First-principles data

crystal  symmetry  system  method  remark  result  measured
trigonal ordered W0.5Mo0.5SiC2  P3m1  biaxially strained by -1% in the (0001) plane  DFT (PBEsol)  -  out-of-plane strain ε⊥ for the (0001) orientation 0.609 %  -
cubic ZnSO4  F-43m  -  r²SCAN+rVV10  -  formation enthalpy -1.49 eV/atom  ZnSO4 (Pnma): formation enthalpy = -978.55 kJ/mol (298 K)
orthorhombic Y2FeO4  Pbca  -  PBE+U  -  formation enthalpy -3.23 eV/atom  -
hexagonal ordered Si0.5Ge0.5  P6_3/mmc  -1.2% uniaxial deformation along [11-20]  Tersoff (force field)  -  average volume per atom 21.1 Å³ per atom  -
trigonal GeSi2  P-3m1  -2.4% uniaxial deformation along [1-100]  GW (G0W0 from PBE)  -  computed smallest direct gap 1.793 eV  -
cubic SrSnO3  Pm-3m  -  rSCAN  -  average volume per atom 13.4 Å³ per atom  SrSnO3 (Pnma): volume = 13.13 Å³/atom (diffraction)
tetragonal KCu4Se3  P4/mmm  -  r2SCAN meta-GGA  -  length of lattice vector a 3.968 Å; c lattice constant 9.872 Å; ρ 5.664 g/cm^3; mean nearest-neighbour distance 2.557 Å  a = 4.019, c = 9.72 Å
orthorhombic Mo3Co2Ni  Cmmm  -  DFT (PBEsol)  -  density of states N(E) averaged over approximately EF ± 0.2 eV 0.778 states/eV per atom  -
Ti3TaSi8  Cm  -  SevenNet-l3i5 (machine-learned potential)  -  average volume per atom 14.6 Å³ per atom  -
hexagonal MoZrN2  P-6m2  -  DFT (PBE)  -  average electron speed at the Fermi level 2.576 10⁵ m/s; G_Hill 129.8 GPa; E_VRH 337.3 GPa; elastic tensor component C11 461.9 GPa; elastic tensor component C12 176.1 GPa; elastic tensor component C13 208.9 GPa  -
TiVO4  Pmn21  +4.5% shear strain between [001] and [100]  DFT (PBEsol)  -  net magnetic moment μ 0.17 μ_B/atom  -
Ge  Ia-3  at 8 GPa  PBE+D3(BJ)  -  density of states N(E) averaged over approximately EF ± 0.2 eV 0.191 states/eV per atom; enthalpy relative to the diamond phase 12.76 meV/atom  -
cubic perovskite CaSnO3  Pm-3m  keeping the PbSnO3 lattice  DFT (PBEsol)  doubtful  computed E_gap 1.28 eV  unstrained CaSnO3 (orthorhombic perovskite): band gap = 4.4 eV
alpha-cristobalite SiO2  P4_12_12  -  RPBE  doubtful: it includes the strain energy of another functional's geometry  ΔE vs. anatase -320.5 meV/atom  -
monoclinic Y2O3  P2_1/m  biaxially strained by -0.75% in the (010) plane  r2SCAN meta-GGA  -  average volume per atom 13.6 Å³ per atom  unstrained Y2O3 (Ia-3): volume = 14.89 Å³/atom (diffraction)
rhombohedral ScBi2FeO6  R3  biaxially strained by +1% in the (0001) plane  DFT (PBE)  -  electron effective mass m* 3.54 mₑ  -
trigonal Bi3Te2Se  P3m1  ε_biax = -2.4% in the (0001) plane, all other strains zero  PBE+D3(BJ)  doubtful: the gap is so narrow that the bands may be crossed or inverted  computed smallest direct gap 0.110 eV  -
tetragonal Zr2CN  P4/mmm  +2.25% strain along [100], no Poisson relaxation  DFT-LDA  -  total density of states (TDOS) at EF 0.248 states/eV per atom; average electron speed at the Fermi level 7.845 10⁵ m/s  -
tetragonal CaGeSn2O6  P4/mmm  -  r2SCAN meta-GGA  -  computed E_gap 2.76 eV  -
monoclinic Ta3SbO10  Pm  +0.8% uniaxial deformation along [100]  DFT (PBEsol)  doubtful  electron effective mass m* 1.27 mₑ  -
monoclinic ordered Ga0.25Al0.75As0.25Sb0.75  Cm  biaxially strained by +1% in the (100) plane  PET-OMAD-S (machine-learned potential)  -  energy relative to the unstrained structure 1.935 meV/atom; ⟨σ∥⟩ (tension positive) 1.123 GPa  -
cubic perovskite PbHfO3  -  -  DFT (PBEsol)  -  average volume per atom 13.9 Å³ per atom  PbHfO3 (Pbam): volume = 14.12 Å³/atom (diffraction)
orthorhombic AuCuNiSn  Pmn2_1  +1% uniaxial deformation along [001]  DFT (PBE)  -  longest Au–X distance (X = first-shell neighbor) 2.995 Å; mean transverse normal strain -0.411 %  -
Li2PtC2  P-3m1  +0.5% uniaxial strain along [11-20]  DFT (PBE)  -  density of states N(E) averaged over approximately EF ± 0.2 eV 0.022 states/eV per atom; energy relative to the unstrained structure 0.011 meV/atom; axial stress under uniaxial loading (tensile positive) 0.134 GPa  -